Simulation summary

Calculations on ordered In0.8Ga0.2P0.2As0.8 [Cm, monoclinic] with PBEsol+D3(BJ) (remark: doubtful: it includes the strain energy of another functional's geometry) yield a formation energy of -0.17 eV/atom.

Calculations on MoVC2(10-10) surface [P-3m1, trigonal] (film thickness 7.4 Å) with GGA-PBEsol yield a density of states within about 0.2 eV of the Fermi level of 0.669 states/eV per atom.

With r²SCAN, we obtain for Co-site Zn (next to 6 Co and 6 Ni) in Fe3Co2Ni5 [P3m1, trigonal] (x_Zn = 12.5%) a density of states within about 0.4 eV of the Fermi level of 0.903 states/eV per atom, a spin polarisation near the Fermi level of -69.54 %, a net spin moment of the cell of 58.95 μB and a largest spin moment on one atom of 2.779 μB.

Calculations on a neutral Mn-on-Cr antisite in CrMn2InN [Cmmm] (30-atom cell) with GGA-PBEsol (remark: doubtful) yield a density of states within about 0.4 eV of the Fermi level of 0.860 states/eV per atom, a spin polarisation near the Fermi level of -1.79 %, a net spin moment of the cell of 1.849 μB and a largest spin moment on one atom of 1.869 μB.

With HSE06, we obtain for Pd5Sn [R32, rhombohedral] (remark: doubtful: it includes the strain energy of another functional's geometry) a formation energy of -0.48 eV/atom.

Calculations on Rb2Cd2OSe2 [P-1, triclinic] with SevenNet-0 (machine-learned potential) yield a volume of 28.9 Å³/atom.

Calculations on ilmenite-type calcium stannate(10-11) surface (film thickness 4.5 Å) with GGA-PBEsol yield an ionization potential of 4.76 eV. Experimentally, CaSnO3 (Pnma) has an ionisation energy of 8.207 eV (film, 17 nm, in situ UPS).

With GGA-PBEsol, we obtain for TiRu2Pt2Al3 [P4mm] a density of states within about 0.2 eV of the Fermi level of 0.323 states/eV per atom, a shear modulus (Hill average) of 96.25 GPa, a Young's modulus (Hill average) of 251.3 GPa, an elastic constant C11 of 310.4 GPa, an elastic constant C12 of 191.8 GPa and an elastic constant C13 of 135.2 GPa.

Calculations on ordered Hf0.75Zr0.25CoNiIn [P-43m, cubic] with LDA (remark: doubtful) yield an energy of mixing from HfCoNiIn and ZrCoNiIn in the F-43m structure of 0.103 meV/atom.

Calculations on Ir substituting for Co (14-fold site) in Hf2ZrCo3 [P4/mmm] (1 in 12) with GGA-PBEsol yield a substitution energy of -1.00 eV.

With GGA-PBEsol, we obtain for CaY2Ru(110) surface [P4/mmm, tetragonal] (film thickness 7.2 Å) a surface energy of 1.00 J/m2.

Calculations on ordered Cs0.5K0.5AsF4 [C2, monoclinic] with B1WC (remark: doubtful: it includes the strain energy of another functional's geometry) yield an energy of mixing from CsAsF4 and KAsF4 in the C2 structure of 1.263 meV/atom.